| Compound | Symmetry | System | Method | Remark | Result | observed |
|---|---|---|---|---|---|---|
| VTi$_{3}$O$_{8}$ | C222 | - | PET-OMat-S (machine-learned potential) | - | volume 11.7 Å³ per atom | - |
| VK$_{2}$I$_{5}$Br | I4mm | - | HSE06 | - | volume 39.7 Å³ per atom | - |
| AlIr$_{6}$Zr | P4/mmm | - | MACE-MPA-0 (machine-learned potential) | - | lowest optical phonon at the zone centre (negative if imaginary) 78.11 cm⁻¹ | - |
| AlB2-type CrB$_{2}$ | P6/mmm | -1.5% (0001) biaxial strain | LDA (VWN) | - | density of states within about 0.2 eV of the Fermi level 0.792 states/eV per atom; mean Fermi velocity 2.870 10⁵ m/s; spin polarisation near the Fermi level 45.08 %; largest spin moment on one atom 0.545 μB | unstrained CrB2 (hexagonal C32 (AlB2-type), P6/mmm): ordered moment 0.5 μB (single crystal, for Cr, neutron scattering) |
| Mo$_{5}$W$_{2}$ | I4/mmm | - | HSE12s | - | volume 15.4 Å³ per atom | - |
| HfTi5C2 | Pm | - | PET-OMat-S (machine-learned potential) | - | bulk modulus 129 GPa | - |
| S | I4/mmm | under 1 GPa pressure | rVV10 | - | lowest optical phonon at the zone centre (negative if imaginary) 186.8 cm⁻¹ | - |
| Pd$_{3}$Co$_{5}$ | R3m | under 10 GPa pressure | OFR2 | - | net moment 1.23 μB per atom | - |
| WC-type ZrTe | - | +1.5% strain applied along the [1$\bar{1}$00] axis | PBEsol | doubtful: the average over energy may be far from the value at the Fermi level itself, and can even change the other way | density of states within about 0.2 eV of the Fermi level 0.166 states/eV per atom | - |
| GaNi$_{4}$Zr$_{2}$Sb | P$\bar{3}$m1 | -2% strain applied along the [1$\bar{1}$00] axis | PBEsol | - | volume 14.8 Å³ per atom | - |
| Mn4GaZn | Cmmm | on the lattice of Mn4GaAl | r2SCAN | - | density of states within about 0.2 eV of the Fermi level 0.924 states/eV per atom | - |
| Co$_{5}$B$_{2}$ | C2/c | - | PBEsol | - | longitudinal speed of sound in a polycrystal 6.929 km/s; transverse speed of sound in a polycrystal 3.427 km/s; elastic Debye temperature 553.1 K | - |
| ordered Zn$_{0.5}$Cd$_{0.5}$S$_{0.5}$Se$_{0.25}$Te$_{0.25}$ | Fmm2 | - | PBEsol | - | calculated band gap 0.70 eV | - |
| OsMoTa$_{2}$ | Fm$\bar{3}$m | +3% (111) biaxial strain | revTPSS | - | density of states within about 0.2 eV of the Fermi level 0.262 states/eV per atom; mean Fermi velocity 4.641 10⁵ m/s | - |
| NiCs$_{2}$Br$_{5}$ | P4/mmm | - | HISS | doubtful | hole mass (harmonic mean over directions) 1.150 m_e | - |
| MgCa$_{2}$O$_{3}$ | Immm | - | r2SCAN | - | bulk modulus 127 GPa | - |
| ordered Cu$_{2}$GeTe$_{0.5}$S$_{0.5}$Se$_{2}$ | Cm | -1% (010) biaxial strain | r2SCAN | doubtful: the gap is so narrow that the bands may be crossed or inverted | calculated smallest direct gap 0.134 eV | - |
| TaZrHfS$_{6}$ | - | 2D sheet, biaxial strain ε$_{∥}$ = -1.2% | MACE-MPA-0 (machine-learned potential) | - | energy relative to the unstrained cell 3.350 meV/atom; mean in-plane stress, positive in tension -1.247 N/m | - |
| kesterite-type SnZnCu$_{2}$S$_{4}$ | - | under 8 GPa pressure | PBEsol | - | calculated band gap 0.38 eV | - |
| Mg6TiO8 | Fm-3m | +1% uniaxial strain along [001] | PET-OMAD-S (machine-learned potential) | - | lowest optical phonon at the zone centre (negative if imaginary) 187.8 cm⁻¹ | - |
| ScY$_{5}$Sb$_{6}$ | C2/m | -1.5% (001) biaxial strain | PET-OMat-S (machine-learned potential) | - | volume 28.8 Å³ per atom | - |
| BeAs$_{2}$ | C2/c | +1.6% (001) biaxial strain, out-of-plane dimension fixed | LAK | - | mean electron mass 0.25 electron masses | - |
| Co$_{3}$NbV$_{2}$ | P4/mmm | - | HSE06 | doubtful: it relaxed to a cell whose proportions differ from the given one's by over 8% | lowest optical phonon at the zone centre (negative if imaginary) 136.2 cm⁻¹ | - |
| Co$_{2}$B$_{3}$ | P6$_{3}$/mmc | - | LDA (VWN) | - | density of states within about 0.2 eV of the Fermi level 0.454 states/eV per atom | - |
| In2Al4As5Bi | P3m1 | - | PBEsol | - | bulk modulus 60 GPa | - |
| PbMgBa | P4/nmm | - | SCAN | - | energy of formation -0.67 eV per atom | - |
| CuAuLaCa | F$\bar{4}$3m | - | PBEsol | - | energy of formation -0.44 eV per atom | - |
| Ga$_{2}$CuTe$_{4}$ | P$\bar{4}$2m | - | PET-MAD-S 1.6 (machine-learned potential) | - | energy of formation -0.33 eV per atom | - |
| ZnCdMgSe$_{3}$ | P6$_{3}$mc | under 6 GPa pressure | PET-OMat-S+D3(BJ) (machine-learned potential) | - | volume 23.4 Å³ per atom | - |
| CoIn$_{4}$ | Ibam | - | PET-OMat-S (machine-learned potential) | - | lowest optical phonon at the zone centre (negative if imaginary) 44.16 cm⁻¹ | - |
| RhFeBaO$_{6}$ | P312 | under 3 GPa pressure | PBEsol | doubtful | change in volume -3.067 % | - |
| Mn$_{3}$CoFe$_{2}$ | P2/m | -1.5% (010) biaxial strain | r2SCAN | doubtful | density of states within about 0.4 eV of the Fermi level 1.076 states/eV per atom; largest spin moment on one atom 2.438 μB | - |